First-principles data

With PET-OMat-S (machine-learned potential), we obtain for Y2Co2CIn2 (C2/m, no. 12) a volume of 19 Å³ per atom.
Calculations on MnAgSi (P4/nmm, no. 129) with HSE06 (remark: doubtful) yield a volume of 17 Å³ per atom.
With PBEsol, we obtain for SiSn (P-3m1) (+2% uniaxial strain along [11-20]) a volume of 27 Å³ per atom.
Calculations on isoferroplatinum (Pt3Fe) (at 2.5 GPa) with r²SCAN (remark: not the ground state) yield a volume of 15 Å³ per atom. When Pt3Fe (Pm-3m) at ambient pressure is measured, the volume is 14.42 Å³/atom (diffraction).
Calculations on RhPt5Ag4 (P4/mmm) with PBEsol yield a volume of 15 Å³ per atom.
With r²SCAN+D3(BJ), we obtain for CH4N2Se (P-42_1m, no. 113) (+2% biaxial strain in the (001) plane) a volume of 14 Å³ per atom.
Calculations on FeI4 (I-42m) with rVV10 yield a volume of 38 Å³ per atom.
Calculations on ReU3O12 (Im-3m, no. 229) (+1.5% biaxial strain in the (110) plane) with PET-OMat-S (machine-learned potential) yield a volume of 17 Å³ per atom.